Simulation summary

compound & symmetry & system & theory & result & measured \\
\hline
AgCuIn2 & P4mm, No. 99 & - & LDA & N(E) within ~0.2 eV of E_F 0.368 states/eV per atom; mean carrier speed at the Fermi energy 9.812 10⁵ m/s & - \\
RbTe2O6 & Fd-3m, No. 227 & - & SevenNet-0 (machine-learned potential) & enthalpy of formation -1.22 eV/atom & - \\
BaAl2ZrO6 & P4/mmm, No. 123 & - & MACE-MPA-0+D3(BJ) (machine-learned potential) & atomic volume 10.6 Å^3/atom & - \\
FePd2Pt & Pmmm, No. 47 & on the lattice of FeCo2Pt & r2SCAN & calculated energy gap 0.00 eV & - \\
BiSbI6 & - & sheet, +1.6% biaxial strain in its plane & PBEsol & electron affinity χ 4.00 eV & - \\
CdCu3SnSiO8 & R3m, No. 160 & - & PBEsol & total magnetic moment per atom 0.21 Bohr magnetons per atom & - \\
w-BN & P63mc, No. 186 & -1.5% uniaxial strain along [0001] & PBEsol+D3(BJ) & m_e* 0.40 m_0 & - \\
W2MoTe6 & - & sheet & PBE & calculated minimum direct band gap 1.176 eV & - \\
Hf2TaSiO8 & P-4m2, No. 115 & at 1.5 GPa & MACE-MPA-0 (machine-learned potential) & atomic volume 10.6 Å^3/atom & - \\
AlTaO4 & C2/m, No. 12 & -3.6% biaxial strain in the (001) plane & LDA & calculated energy gap 4.06 eV & - \\
W3Pd2Si4 & C2/m, No. 12 & - & MACE-MPA-0 (machine-learned potential) & bulk modulus B_0 235 GPa & - \\
Heusler Co2MnSi & Fm-3m & - & r2SCAN & elastic-constant Debye temperature T_D 615.2 K & Debye temperature = 520 K (calorimetric, low-temperature specific heat) \\
zinc-blende GaP & F-43m, No. 216 & -2% biaxial strain in the (110) plane & PBEsol0 & calculated minimum direct band gap 3.448 eV & unstrained GaP (F-43m): smallest direct gap = 2.77 eV (298 K, spectroscopic ellipsometry) \\
Ta2W3N5 & Cm & - & MACE-MPA-0 (machine-learned potential) & bulk modulus B_0 381 GPa & - \\
HfWO5 & Pmn21 & - & HSE06@PBE & calculated energy gap 2.59 eV & - \\
TiFeTe4 & P2/m, No. 10 & - & HSE03 & total magnetic moment per atom 0.00 Bohr magnetons per atom & - \\
Y2S3 & - & sheet & PBE & IP 7.12 eV & - \\
GeSi4C5 & I-4 & - & PET-OMat-S (machine-learned potential) & bulk modulus B_0 197 GPa & - \\
high-temperature clinoenstatite (MgSiO3) & C2/c & at 2.5 GPa & PET-OMat-S (machine-learned potential) & enthalpy with the Cm phase taken as zero -327.5 meV per atom & - \\
Ga2AlN3 & C2/c & on the lattice of Sc2AlN3 & LDA & m_e* 0.23 m_0 & - \\
CdZn5S6 & Cm & +1.6% biaxial strain in the (100) plane & Stillinger-Weber (force field) & energy relative to the unstrained structure 3.835 meV per atom; mean in-plane stress (negative in compression) 1.874 GPa & - \\
HfZrV2Si2Ge2 & Pmm2, No. 25 & -1.5% uniaxial strain along [001] & PBEsol & unit-cell edge length a 3.967 Å; b lattice parameter 13.62 Å; unit-cell parameter c 4.683 Å; ρ 7.524 g/cm3; mean nearest-neighbor separation 2.629 Å; shortest Zr–neighbor distance in the first coordination shell 2.699 Å & - \\
InGaSeTe & R3m, No. 160 & +3% biaxial strain in the (0001) plane & LDA & softest optical mode frequency at q = 0 (negative if unstable) 41.15 cm^-1 & - \\
HfMo2N3 & C2/m, No. 12 & -0.8% uniaxial strain along [010] & r2SCAN & N(E) within ~0.4 eV of E_F 0.343 states/eV per atom; energy relative to the unstrained structure 0.926 meV per atom; uniaxial stress (+ tensile, − compressive) -3.324 GPa & - \\
Ca6GaN5 & P63/mcm, No. 193 & on the lattice of Sr6GaN5 & PBE & mean nearest-neighbor separation 2.321 Å; mean Ca-site bond distance (CN = 3) 2.531 Å & - \\
fcc Al & - & - & r²SCAN+D4 & N(E) within ~0.2 eV of E_F 0.343 states/eV per atom; mean carrier speed at the Fermi energy 15.41 10⁵ m/s; modulus of rigidity (Hill average) 48.49 GPa; aggregate Young's modulus Y (VRH) 124.6 GPa; C11 152.0 GPa; C12 68.44 GPa & shear modulus = 26 GPa (bulk), Young's modulus = 70 GPa (thin rod), C11 = 108.2 GPa (single crystal, 293 K, isothermal), C12 = 62 GPa (fcc, single crystal, 298 K) \\
Cs2AgYF6 & Fm-3m, No. 225 & on the lattice of Cs2NaYF6 & LDA & m_e* 0.45 m_0 & - \\
demicheleite-(Br) (BiSBr) & Pnma & - & PBEsol+D3 & atomic volume 25.4 Å^3/atom & volume = 26.00 Å³/atom (diffraction) \\
ordered Sn0.75Ge0.25O2 & P2, No. 3 & - & HSE06@PBE & calculated minimum direct band gap 3.044 eV & - \\
YScSi2O7 & C2, No. 5 & - & SevenNet-0 (machine-learned potential) & atomic volume 12.5 Å^3/atom & - \\
Ta9Co2S6 & P-62m, No. 189 & - & RPBE & calculated energy gap 0.00 eV & - \\
ordered In0.5Al0.5N & P3m1, No. 156 & -0.8% biaxial strain in the (0001) plane & WC & atomic volume 12.9 Å^3/atom & - \\